Computed values

When NiVF6 (R-3) is calculated with r2SCAN+rVV10, the largest atomic moment is 1.71 μB, the magnetisation is 0.00 T and the lead of parallel spins over the best other order is -20 meV per magnetic atom.
We ran DFT-r2SCAN on Cs2AgTcBr6 (Fm-3m) and found that its largest atomic moment is 3.10 μB, its magnetisation is 0.14 T, its size of the spin polarisation at Fermi level is 100 % and its lead of parallel spins over the best other order is 30 meV per magnetic atom.
When KUCu2P2 (P-3m1) is calculated with DFT-PBE, the largest atomic moment is 1.92 μB, the magnetisation is 0.00 T, the size of the spin polarisation at Fermi level is 0.0 % and the lead of parallel spins over the best other order is -3 meV per magnetic atom.
When Mn2ZrSi4O12 (P4/nbm) is calculated with r2SCAN+U+rVV10, the largest atomic moment is 4.22 μB, the magnetisation is 0.00 T and the lead of parallel spins over the best other order is -2 meV per magnetic atom.
When Cs2CdGe (P-6m2) is calculated with DFT-r2SCAN, the largest atomic moment is 0.13 μB, the magnetisation is 0.03 T, the size of the spin polarisation at Fermi level is 23 % and the lead of parallel spins over the best other order is 1 meV per magnetic atom.
When Ba5FeCr2O8 (Pmmm) is calculated with r2SCAN+U, the largest atomic moment is 3.39 μB, the magnetisation is 0.00 T and the lead of parallel spins over the best other order is -125 meV per magnetic atom.
When YbPt3 (Pm-3m) is calculated with DFT-r2SCAN, the largest atomic moment is 0.62 μB, the magnetisation is 0.00 T, the size of the spin polarisation at Fermi level is 0.0 % and the lead of parallel spins over the best other order is -15 meV per magnetic atom.
When LiTiVO4 (Pmn2_1) is calculated with r2SCAN+U, the largest atomic moment is 1.45 μB, the magnetisation is 0.00 T and the lead of parallel spins over the best other order is -20 meV per magnetic atom.
We ran r2SCAN+U+rVV10 on CaFe3O5 (Cmcm) and found that its largest atomic moment is 3.86 μB, its magnetisation is 0.00 T and its lead of parallel spins over the best other order is -104 meV per magnetic atom. When CaFe3O5 (Cmcm) is measured, the ordered moment is 3.792 μB (for Fe, 5 K, neutron powder diffraction).
When Ca2NiUO6 (R3) is calculated with r2SCAN+U, the largest atomic moment is 1.70 μB, the magnetisation is 0.00 T and the lead of parallel spins over the best other order is -1 meV per magnetic atom.
When Sr2MnAlO5 (Ima2) is calculated with r2SCAN+U, the largest atomic moment is 3.28 μB, the magnetisation is 0.00 T and the lead of parallel spins over the best other order is -9 meV per magnetic atom.
We ran r2SCAN+rVV10 on Gd(OH)S (P63mc) and found that its largest atomic moment is 6.89 μB, its magnetisation is 0.00 T and its lead of parallel spins over the best other order is -1 meV per magnetic atom.
When Cs3CoO3(O3) (Ima2) is calculated with r2SCAN+U, the largest atomic moment is 2.83 μB, the magnetisation is 0.00 T and the lead of parallel spins over the best other order is -252.6 meV per magnetic atom.
We ran r2SCAN+U+rVV10 on GaWCl6 (P2_1/m) and found that its largest atomic moment is 1.89 μB, its magnetisation is 0.00 T and its lead of parallel spins over the best other order is -48 meV per magnetic atom.
When chromium arsenate (CrAsO4) (P-42_1m) is calculated with r2SCAN+U, the largest atomic moment is 2.38 μB, the magnetisation is 0.00 T and the lead of parallel spins over the best other order is -19 meV per magnetic atom.
We ran DFT-PBE on Gd3BO6 (Cmc2_1) and found that its largest atomic moment is 6.77 μB, its magnetisation is 0.00 T and its lead of parallel spins over the best other order is -7 meV per magnetic atom.
When Li2Fe(SO4)2 (C2) is calculated with DFT-r2SCAN, the largest atomic moment is 3.46 μB, the magnetisation is 0.00 T and the lead of parallel spins over the best other order is -4.5 meV per magnetic atom. Experiment gives Li2Fe(SO4)2 (P21/c) an ordered moment of 3.23 μB (for Fe, 1.85 K, neutron powder diffraction).
We ran r2SCAN+U on CoFe8Ga3O16 (P1) and found that its largest atomic moment is 3.98 μB, its magnetisation is 0.00 T and its lead of parallel spins over the best other order is -37 meV per magnetic atom.
When CrMnOsGa (F-43m) is calculated with DFT-r2SCAN, the largest atomic moment is 3.38 μB, the magnetisation is 0.02 T, the size of the spin polarisation at Fermi level is 79 % and the lead of parallel spins over the best other order is -370 meV per magnetic atom.
When copper chromium selenophosphate (CuCrP2Se6) (C2) is calculated with r2SCAN+rVV10 (remark: the magnetic order is undecided), the largest atomic moment is 2.92 μB, the magnetisation is 0.16 T and the lead of parallel spins over the best other order is 0.0 meV per magnetic atom.
When CdCrO3 (Pnma) is calculated with r2SCAN+U, the largest atomic moment is 1.71 μB, the magnetisation is 0.00 T and the lead of parallel spins over the best other order is -11.4 meV per magnetic atom.
When TaSeS (R3m) is calculated with DFT-r2SCAN (remark: the magnetic order is undecided), the largest atomic moment is 0.33 μB, the magnetisation is 0.13 T, the size of the spin polarisation at Fermi level is 51 % and the lead of parallel spins over the best other order is 1 meV per magnetic atom.
We ran r2SCAN+U on AgFe(SO4)2 (C2/m) and found that its largest atomic moment is 4.03 μB, its magnetisation is 0.00 T and its lead of parallel spins over the best other order is -11 meV per magnetic atom.
We ran DFT-r2SCAN on Na2CrS2 (Ibam) and found that its largest atomic moment is 3.07 μB, its magnetisation is 0.00 T and its lead of parallel spins over the best other order is -191 meV per magnetic atom.
We ran DFT-r2SCAN on K6NiCrS6 (Cm) and found that its largest atomic moment is 1.87 μB, its magnetisation is 0.00 T and its lead of parallel spins over the best other order is -14 meV per magnetic atom.
We ran r2SCAN+U on VWO4 (I41md) and found that its largest atomic moment is 1.56 μB, its magnetisation is 0.53 T and its lead of parallel spins over the best other order is 8 meV per magnetic atom.
We ran DFT-PBE on EuBi2O4Br (P4/mmm) and found that its largest atomic moment is 6.02 μB, its magnetisation is 0.00 T and its lead of parallel spins over the best other order is -6 meV per magnetic atom.
We ran r2SCAN+rVV10 on AlVO3 (R3c) and found that its largest atomic moment is 1.54 μB, its magnetisation is 0.50 T and its lead of parallel spins over the best other order is 11 meV per magnetic atom.
When YFe3Ni2 (P6/mmm) is calculated with DFT-PBE, the largest atomic moment is 2.41 μB, the magnetisation is 1.06 T, the size of the spin polarisation at Fermi level is 49 % and the lead of parallel spins over the best other order is 14 meV per magnetic atom.
When MnRhAs (P4/nmm) is calculated with DFT-PBE, the largest atomic moment is 3.36 μB, the magnetisation is 0.84 T, the size of the spin polarisation at Fermi level is 28 % and the lead of parallel spins over the best other order is 31 meV per magnetic atom. In experiments on MnRhAs (hexagonal Fe2P-type, P-62m), the ordered moment is 3.55 μB (for Mn, 6 K, neutron diffraction).
We ran r2SCAN+U on Ag3Fe2O5 (P-1) and found that its largest atomic moment is 3.99 μB, its magnetisation is 0.00 T and its lead of parallel spins over the best other order is -18 meV per magnetic atom.
When CuCo3S4 (I-42m) is calculated with DFT-r2SCAN, the largest atomic moment is 2.15 μB, the magnetisation is 0.17 T, the size of the spin polarisation at Fermi level is 82 % and the lead of parallel spins over the best other order is -99.7 meV per magnetic atom.